Computed values

YGaN2 (No. 115) by DFT-r2SCAN => unit-cell edge length a 3.474 Å, c-axis lattice parameter 4.857 Å, mass per unit volume 5.289 g/cm^3, mean NN distance 2.073 Å, shortest Ga–neighbor distance in the first coordination shell 2.023 Å, longest center-to-vertex distance in the Ga coordination polyhedron 2.023 Å
FrGaO2 (No. 122), (001)-plane biaxial strain: -1.2% by DFT-PBEsol => lowest ω_opt(Γ) (< 0 if imaginary) 54.65 1/cm, average high-frequency dielectric constant 3.913, isotropically averaged refractive index n(λ → ∞) 1.978, optical anisotropy Δn (n_e − n_o) -0.016
HZnOF (No. 62), [100], [010] shear strain component = +4.5% by DFT (LDA) => E(ε) − E(0) 1.940 meV atom⁻¹, shear stress 1.532 GPa
stannite copper zinc silicon sulfide by DFT (LDA) (remark: doubtful: it includes the strain energy of another functional's geometry) => enthalpy of formation -0.66 eV atom⁻¹
Cs2CaZn2Se3S (No. 8), cell parameters taken from Cs2SrZn2Se3S by DFT-HSE06 => mean NN distance 2.779 Å, mean bond length between the Ca site and its 10 nearest neighbours 3.263 Å
CdZn3Hg2S5Se (No. 8), ε_biax = +3.6% in the (001) plane, all other strains zero by DFT-HSE06 => theoretical E_g^dir 1.257 eV, E(ε) − E(0) 25.76 meV atom⁻¹, mean in-plane normal stress in the tension-positive convention 4.568 GPa
Zn2AgB (No. 160) by DFT-PBEsol => product of resistivity and electron mean free path in the ab plane 9.094 10⁻¹⁶ Ω m², bulk resistivity × MFP, c direction 14.09 10⁻¹⁶ Ω m²
BeMgGeTe4 (No. 82) by DFT-r2SCAN => average volume per atom 30.5 Å^3/atom
YSc4InN6 (No. 47) by PET-OMAD-S+D3(BJ) (machine-learned potential) => average volume per atom 11.6 Å^3/atom
Nb6TeSe (No. 200) by PET-OMAD-S (machine-learned potential) => average volume per atom 17.3 Å^3/atom
Mo2IrRh (No. 123), (001)-plane biaxial strain: +1.6% by DFT-HSE06 => D(E) averaged from about 0.2 eV below to about 0.2 eV above E_F 0.395 states/eV per atom, Fermi velocity averaged over the Fermi surface 8.628 10⁵ m/s, E(ε) − E(0) 13.85 meV atom⁻¹, mean in-plane normal stress in the tension-positive convention 9.319 GPa
AuCuAl2Se4 (No. 82) by DFT-HSE06 => enthalpy of formation -0.71 eV atom⁻¹
MgZnSi2P4 (I-4) by PET-MAD-S 1.6+D3(BJ) (machine-learned potential) => enthalpy of formation -0.45 eV atom⁻¹
Ga5Al3N6As2 (P3m1) by MACE-MPA-0 (machine-learned potential) (remark: without LO-TO splitting) => top zone-centre optical mode 671 1/cm
NbB4 (C2/m) by DFT-r2SCAN => D(E) averaged from about 0.4 eV below to about 0.4 eV above E_F 0.285 states/eV per atom, highest Gamma-point phonon wavenumber of the calculated cell 809.4 1/cm
KRhO2 (No. 164) by DFT-r2SCAN => lowest ω_opt(Γ) (< 0 if imaginary) 103.2 1/cm
Mg4ZnS5 (No. 87) by DFT-HSE06 => enthalpy of formation -1.37 eV atom⁻¹
Ca2YZn3 (No. 123) by HISS => theoretical VBM–CBM gap 0.00 eV
V6WMo (No. 123) by PET-OMAD-S (machine-learned potential) => lowest ω_opt(Γ) (< 0 if imaginary) 119.0 1/cm
SrAg2Se2 (No. 139) by DFT-PBEsol => bulk modulus 61 GPa
InGa2BAs2P2 (No. 8) by DFT (LDA) (remark: doubtful: the gap is so narrow that the bands may be inverted) => harmonic average of the effective mass of holes over crystal directions 0.102 mₑ
Hf2ZrTiO8 (No. 35), (001)-plane biaxial strain: +1.2% by DFT-r2SCAN => average volume per atom 12.3 Å^3/atom
dimanganese nitride (No. 58) by DFT-HSE06 (remark: doubtful: it relaxed to a cell whose proportions differ from the given one's by over 8%) => net magnetic moment μ 2.98 μ_B/atom
3R-WS2 (R3m), +4.5% biaxial strain in the (0001) plane by r2SCAN+D3(BJ) => lowest ω_opt(Γ) (< 0 if imaginary) 283.5 1/cm, average κ_L at 300 K 82.21 W/(m K), basal-plane (⊥ c) lattice thermal conductivity at T = 300 K 121.3 W/(m K), mean κ_lat of the monoisotopic crystal at T = 300 K 102.0 W/(m K) [experiment: unstrained WS2 (P63/mmc): thermal conductivity 53 W/(m K) (bilayer), thermal conductivity 124 W/(m K) (in the basal plane, 295 K)]